formula	symmetry	system	measured	method	remark	result
orthorhombic RuPd₂Pt₃Si₃	Amm2	on the lattice of RuPd2Ni3Si3	-	r2SCAN	-	electronic density of states near the Fermi level (within about 0.2 eV) 0.398 states/eV per atom
Fe3Sn	Pm-3m	-	-	PBEsol	-	electronic density of states near the Fermi level (within about 0.2 eV) 0.817 states/eV per atom; avg. Fermi velocity v_F 2.494 10⁵ m/s; spin polarization around the Fermi energy -48.43 %; G_Hill 71.35 GPa; polycrystalline Young's modulus (Hill) 187.9 GPa; elastic constant C11 222.1 GPa
trigonal LuTiTeO₆	P312	-	-	r2SCAN	-	electronic density of states near the Fermi level (within about 0.2 eV) 0.487 states/eV per atom
tetragonal ZnSbAsO	P4/nmm	at 6 GPa	-	LDA	-	electronic density of states near the Fermi level (within about 0.2 eV) 0.075 states/eV per atom
rock-salt yttrium bismuthide	Fm3̄m	-	-	PBE	-	electronic density of states near the Fermi level (within about 0.2 eV) 0.152 states/eV per atom; avg. Fermi velocity v_F 7.429 10⁵ m/s; G_Hill 30.60 GPa; polycrystalline Young's modulus (Hill) 77.19 GPa; elastic constant C11 129.5 GPa; elastic constant C12 16.03 GPa
cubic dicobalt phosphide	Fm3̄m	+1.5% biaxial strain in the (001) plane	-	PBEsol	-	electronic density of states near the Fermi level (within about 0.2 eV) 0.542 states/eV per atom; avg. Fermi velocity v_F 4.728 10⁵ m/s; strain energy E_s 7.882 meV/atom; half-trace of the in-plane stress tensor (compression negative) 7.423 GPa
trigonal SiSn	P3m1	-1% biaxial strain in the (11-20) plane	-	LAK	-	electronic density of states near the Fermi level (within about 0.2 eV) 0.127 states/eV per atom
orthorhombic LiMo₃O₄	Cmmm	at 20 GPa	-	WC	-	electronic density of states near the Fermi level (within about 0.2 eV) 0.465 states/eV per atom
tetragonal Cd₂SeTe	P4/nmm	started as P4/nmm	-	r²SCAN+rVV10	-	electronic density of states near the Fermi level (within about 0.2 eV) 0.217 states/eV per atom
tetragonal Na₂TaBiO₆	P4/mmm	-2% uniaxial strain along [100]	-	PBE	doubtful	electronic density of states near the Fermi level (within about 0.2 eV) 0.123 states/eV per atom
trigonal BaSrSi₄	P3̄m1	-	-	LDA (VWN)	-	electronic density of states near the Fermi level (within about 0.2 eV) 0.272 states/eV per atom
hexagonal CoPd	P6̄m2	-	Co0.5Pd0.5 (alloy, Fm-3m): ordered moment = 1.97 μB (for Co, magnetic diffuse neutron scattering)	PBEsol	-	electronic density of states near the Fermi level (within about 0.2 eV) 1.029 states/eV per atom; avg. Fermi velocity v_F 3.305 10⁵ m/s; spin polarization around the Fermi energy -73.70 %; largest atomic spin magnetic moment 1.912 Bohr magnetons
monoclinic Ta₆O	C2/m	-1% biaxial strain in the (001) plane	-	PBEsol	-	electronic density of states near the Fermi level (within about 0.2 eV) 0.529 states/eV per atom; strain energy E_s 3.675 meV/atom; half-trace of the in-plane stress tensor (compression negative) -3.535 GPa
ZrW2TiSi4	Pm	+0.75% biaxial strain in the (001) plane	-	r2SCAN	-	electronic density of states near the Fermi level (within about 0.2 eV) 0.608 states/eV per atom
LiRh2As	Fm-3m	-	-	r2SCAN	-	electronic density of states near the Fermi level (within about 0.2 eV) 0.541 states/eV per atom; avg. Fermi velocity v_F 2.939 10⁵ m/s
orthorhombic Zr₃AlN	Cmcm	-1.5% biaxial strain in the (001) plane	-	PBE	-	electronic density of states near the Fermi level (within about 0.2 eV) 0.606 states/eV per atom; strain energy E_s 7.172 meV/atom; half-trace of the in-plane stress tensor (compression negative) -4.298 GPa
orthorhombic SrTaNb₂O₆	Amm2	-	-	BLYP	-	electronic density of states near the Fermi level (within about 0.2 eV) 0.317 states/eV per atom
NbV2Si6	C222	at 6 GPa	-	PBEsol	-	electronic density of states near the Fermi level (within about 0.2 eV) 0.481 states/eV per atom
rhombohedral Hf₄VCN₄	R3m	on the lattice of Hf4ZrCN4	-	PBE	-	electronic density of states near the Fermi level (within about 0.2 eV) 0.485 states/eV per atom; spin polarization around the Fermi energy 19.26 %; largest atomic spin magnetic moment 0.466 Bohr magnetons
Cu2PbTiO4	I-4m2	at 5 GPa	-	PBEsol	doubtful	electronic density of states near the Fermi level (within about 0.2 eV) 0.279 states/eV per atom
triclinic B₄N₂AsP	P1	+2% uniaxial strain along [001], other dimensions held	-	PBEsol	-	electronic density of states near the Fermi level (within about 0.2 eV) 0.152 states/eV per atom; strain energy E_s 5.267 meV/atom; applied uniaxial stress (σ > 0 for tension) 8.320 GPa
tetragonal TiAlN₂	P4̄m2	-	-	BLYP	-	electronic density of states near the Fermi level (within about 0.2 eV) 0.609 states/eV per atom; avg. Fermi velocity v_F 2.818 10⁵ m/s
1T-TiSe2	P-3m1	-	C11 = 120 GPa, C12 = 42 GPa	rev-vdW-DF2	-	electronic density of states near the Fermi level (within about 0.2 eV) 0.313 states/eV per atom; avg. Fermi velocity v_F 3.843 10⁵ m/s; G_Hill 27.38 GPa; polycrystalline Young's modulus (Hill) 66.78 GPa; elastic constant C11 112.7 GPa; elastic constant C12 25.44 GPa
rhombohedral SnGeSi₃	R3m	+2% biaxial strain in the (0001) plane	-	PBE	-	electronic density of states near the Fermi level (within about 0.2 eV) 0.033 states/eV per atom; strain energy E_s 8.887 meV/atom; half-trace of the in-plane stress tensor (compression negative) 2.859 GPa